First-principles data

Formula; Symmetry; System; Functional; Result; expt.
ordered Cd0.5Zn0.5O; Cm; applied [010]–[100] shear of +3.38%; SevenNet-0 (machine-learned potential); "energy relative to the unstrained structure 1.224 meV per atom; shear component of the stress tensor 0.798 GPa"; -
LiNb2O5; Cmmm; +1.5% [010] uniaxial strain; optB88-vdW; "density of states within about 0.2 eV of the Fermi energy 0.223 states/eV per atom; energy relative to the unstrained structure 2.417 meV per atom; σ (uniaxial, tension positive) 3.667 GPa"; -
ZrGeO4; Pmn21; (100) plane strained biaxially by +3%, remaining dimensions unchanged; r²SCAN; calculated minimum direct energy gap 2.121 eV; -
VNbCN; P4/mmm; +2.4% (001) biaxial strain; GGA-PBEsol; "a-axis lattice constant 3.079 Å; unit cell dimension c 4.279 Å; ρ_calc 6.954 g/cm^3; mean nearest-neighbour distance 2.140 Å; minimum distance from V to its nearest neighbors 2.140 Å; longest V–X distance (X = first-shell neighbor) 2.177 Å"; -
Ba2TiSnO6; Pmm2; -2.4% (100) biaxial strain; GGA-PBE; "hole effective mass mh* harmonically averaged over directions 1.082 m₀; energy relative to the unstrained structure 13.84 meV per atom; average of the two in-plane principal stresses (tension taken as positive) -6.698 GPa"; -
Ba2HfVO6; P4/mmm; on the lattice of Ba2TiVO6; GGA-PBE; "density of states within about 0.2 eV of the Fermi energy 0.235 states/eV per atom; spin polarization ratio near the Fermi energy 98.87 %; largest on-site spin moment 0.931 Bohr magnetons"; -
wurtzite SiC; -; -0.75% [11-20] uniaxial strain; GFN1-xTB (tight binding); calculated band-gap energy 2.63 eV; unstrained SiC (2H, P63mc): band gap = 3.2 eV
CdMnPI; Cm; +1% (001) biaxial strain; DFT-LDA; "density of states within about 0.4 eV of the Fermi energy 0.399 states/eV per atom; largest on-site spin moment 3.589 Bohr magnetons; energy relative to the unstrained structure 0.416 meV per atom; average of the two in-plane principal stresses (tension taken as positive) 0.234 GPa"; -
InGa3P3Sb; Pmm2; -1.2% uniaxial strain along [100]; PET-OMat-S (machine-learned potential); "energy relative to the unstrained structure 0.834 meV per atom; σ (uniaxial, tension positive) -0.890 GPa"; -
SiO2; C2/c; -0.8% (010) biaxial strain; Tersoff (force field); "energy relative to the unstrained structure 0.761 meV per atom; average of the two in-plane principal stresses (tension taken as positive) -0.957 GPa"; -
BaSrHf2O6; P4/mmm; +1.2% shear strain between [110] and [001]; r²SCAN; "energy relative to the unstrained structure 0.595 meV per atom; shear component of the stress tensor 1.129 GPa"; -
Tl4PbTe3; I4/mcm; -; PBE0; calculated minimum direct energy gap 1.071 eV; band gap = 0.19 eV (tetragonal, single crystal, ellipsometry / UV-vis diffuse reflectance)
CuSnP2; I-42d; -; GGA-PBE; ΔEf -0.03 eV atom⁻¹; -
MnCoPd2; Pmmm; -; r²SCAN; "density of states within about 0.2 eV of the Fermi energy 0.705 states/eV per atom; avg. Fermi velocity vF 3.748 10⁵ m/s; spin polarization ratio near the Fermi energy -62.28 %; largest on-site spin moment 4.018 Bohr magnetons"; -
Cd5HgS3Te3; P3m1; -; GGA-PBEsol; average volume per atom 29.5 Å^3/atom; -
LaAlO3; P21/m; -; MACE-MPA-0 (machine-learned potential); average volume per atom 14.4 Å^3/atom; LaAlO3 (Pm-3m): volume = 11.08 Å³/atom (diffraction)